DFT results

- trigonal Ag₂LaSrSb₂ (space group P-3m1, trigonal): DFT-HSE06 volume per atom 27.9 Å³/atom
- Pd2ZnAl (space group P4/mmm): PET-OMat-S (machine-learned potential) volume per atom 14.5 Å³/atom
- Ta4Nb4NiPd3 (space group I4mm): r2SCAN+SOC volume per atom 16.6 Å³/atom
- BaNiO3 (space group P63mc), -1.5% uniaxial strain along [11-20]: mBEEF volume per atom 13.4 Å³/atom; vs observed: unstrained BaNiO3 (P63mc): volume 13.20 Å³/atom (diffraction)
- Ti5Cr (space group P-1): DFT-HSE06 volume per atom 16.1 Å³/atom
- triclinic AuIn₂LuO₆ (space group P-1, triclinic): vdW-DF-cx volume per atom 12.9 Å³/atom
- orthorhombic CoLaSr (space group Cmcm, orthorhombic): HSEsol volume per atom 31.8 Å³/atom
- antiperovskite SnCa₃O (space group Pm-3m, cubic), uniaxial strain ε = -3% along [111]: CHGNet 0.3.0 (machine-learned potential) volume per atom 22.8 Å³/atom; vs observed: unstrained SnCa3O (Pm-3m): volume 22.59 Å³/atom (diffraction)
- TiNbSi2As2 (space group P4mm): PET-OMat-S (machine-learned potential) volume per atom 16.2 Å³/atom
- rhombohedral Zn₄Mg₃O₇ (space group R3m, rhombohedral), (0001) biaxial strain, ε = +3%: DFT-r2SCAN volume per atom 12.3 Å³/atom
- Ta2GeSi3 (space group C2): MACE-MPA-0 (machine-learned potential) volume per atom 14.9 Å³/atom
- tetragonal IrSr₂H₅ (space group I4mm, tetragonal), uniaxial strain ε = +3.6% along [001]: mBEEF volume per atom 14.5 Å³/atom
- monoclinic PtV (space group P2₁/m, monoclinic): DFT-PBEsol (remark: doubtful: it relaxed to a cell whose proportions differ from the given one's by over 8%) volume per atom 13.8 Å³/atom; vs observed: PtV (P4/mmm): volume 14.08 Å³/atom (diffraction)
- B2NP (space group R3m): SOGGA volume per atom 8.6 Å³/atom
- monoclinic SnLi₂GeSe₃S (space group Cm, monoclinic), (100) biaxial strain, ε = -1.6%: DFT-PBEsol volume per atom 22.6 Å³/atom
- Sr2Ir2GaSi (space group P4mm): vdW-DF3-opt1 volume per atom 22.3 Å³/atom
- rhombohedral Te₂Se (space group R3m, rhombohedral), at p = 1.5 GPa: PET-MAD-S 1.6+D3(BJ) (machine-learned potential) volume per atom 29.3 Å³/atom
- monoclinic Cu₂Pd (space group C2/m, monoclinic), at p = 2 GPa: r2SCAN+D3(BJ) volume per atom 12.3 Å³/atom
- tetragonal GaPtLaN (space group P4/nmm, tetragonal): PET-OMAD-S (machine-learned potential) volume per atom 17.4 Å³/atom
- tetragonal La₂PSb (space group P4/mmm, tetragonal): DFT-PBEsol volume per atom 30.3 Å³/atom
- orthorhombic NbAsS (space group Immm, orthorhombic): DFT-r2SCAN volume per atom 17.6 Å³/atom
- TiSnPtS6 (space group R3), at 6 GPa: rev-vdW-DF2 volume per atom 18.5 Å³/atom
- PtAu2Zn3 (space group P4/mmm): r2SCAN+SOC volume per atom 15.1 Å³/atom
- cubic AuCa₂As (space group Fm-3m, cubic): MACE-MPA-0 (machine-learned potential) volume per atom 24.1 Å³/atom